First-principles data

- sodium lanthanum titanate (NaLaTi2O6) [Imm2, no. 44]: DFT (r2SCAN) volume 11.5 Å³ per atom
- SmRu7 [Fm-3m, no. 225]: DFT-PBE volume 15.2 Å³ per atom
- Ag3Cr2F12 [P-31m]: r²SCAN+U volume 21.2 Å³ per atom
- ZrHg [Pm-3m, no. 221], non-spin-polarized: DFT (r2SCAN) volume 21.5 Å³ per atom; vs measured: ZrHg (P4/mmm): volume 20.65 Å³/atom (diffraction)
- Janus SnSeS [P3m1, no. 156]: r²SCAN+rVV10 volume 24.7 Å³ per atom
- LaBi(BO3)2 [Pc]: DFT-PBE volume 12.6 Å³ per atom
- Ca2CrSbO6 [P-31c, no. 163]: r²SCAN+U volume 12.5 Å³ per atom
- Sc6Be16Ge7 [Fm-3m, no. 225]: DFT (r2SCAN) volume 12.7 Å³ per atom